compound	space group	system	functional	remark	work function φ [eV]	expt.
Cu	-	(001) film, about 7 Å thick, with Sb for the outermost Cu	PBE	-	3.5	-
Hf5Zr(11-20) slab	P-6m2	7.9 Å thin film	PBEsol	-	3.2	-
tungsten (W)	-	(111) surface plane, 6.4 Å thin film	PBEsol	-	4.2	work function = 4.39 eV (bcc, single crystal, (111) face)
HfWN2(11-20) slab	P-6m2	4.4 Å thin film	PBE	-	4.0	-
Ga4Te2SeS	-	Ge_Ga center (next to 1 Ga, 1 S and 2 Te) in a sheet, 25% Ge substitution	rSCAN	-	4.0	-
Li2Au3Sn(010) slab	C2/m	6.3 Å thin film	PBE	-	3.8	-
Nb2CN(10-10) slab	R-3m	3.6 Å thin film	PBEsol	-	3.5	-
marcasite-type RuSb2	Pnnm	(010) surface, 6.7 Å film	PBE	-	4.7	-
Si2CGe(11-20) slab	R3m	5.1 Å thin film	PBE+D3(BJ)	-	4.8	-
Hf2ZrS3Se3	-	neutral S vacancy (next to 1 Hf and 2 Zr) in a sheet, 27-atom cell	WC	doubtful	4.9	-
t-tellurium(0001) slab	-	11.9 Å thin film	r2SCAN	doubtful	5.7	Te (P3121): work function = 4.95 eV
TaTiRu2(110) slab	P4/mmm	4.4 Å thin film	PBEsol	-	4.4	-
ScInN2	R-3m	(11-20) surface, 8.2 Å film	PBE	-	4.0	-
ReRu(11-20) slab	R-3m	9.5 Å thin film	PBEsol	-	4.5	-
RuNiGe2(110) slab	P4/mmm	8.5 Å thin film	PBE	-	4.6	-
Heusler ScCu2In(110) slab	Fm-3m	4.5 Å thin film	WC	-	4.0	-
Ge2SSe	-	Al_Ge center (next to 2 S and 1 Se) in a sheet, 12.5% Al substitution	PBEsol	doubtful	3.4	-
MoFeP(100) slab	Pnma	5.9 Å thin film	PBEsol	doubtful	4.9	-
CoPdGe(100) slab	P4/nmm	3.6 Å thin film	optB88-vdW	-	4.7	-
Ni2GeSi(001) slab	P2_1	9.2 Å thin film	PBE	-	4.4	-
Mo4SSeTe6	Pm	nanosheet, 1 monolayer	LDA	doubtful	4.9	-
MnNbC2(10-10) slab	P6_3/mmc	12.2 Å thin film	r2SCAN	doubtful	4.5	-
InLiO	P4/mmm	(110) surface, 4.3 Å film	PBE	-	3.7	-
AuCuSn2(010) slab	Imm2	5.3 Å thin film	PBE	-	4.3	-